DFT results

rutile cobaltous fluoride by DFT-PBEsol -> volume per atom 11 Å³ per atom [observed: volume = 11.69 Å³/atom (diffraction)]
chromium oxide Cr3O [P-31c], -1.2% uniaxial strain along [0001] by CHGNet 0.3.0 (machine-learned potential) -> volume per atom 10 Å³ per atom
Y3Ga2Al3N8 [Cm] by PET-OMAD-S (machine-learned potential) -> volume per atom 11 Å³ per atom
strontium titanium tin oxide Sr2TiSnO6 [Fm-3m], -1% biaxial strain in the (001) plane by DFT-PBEsol -> volume per atom 12 Å³ per atom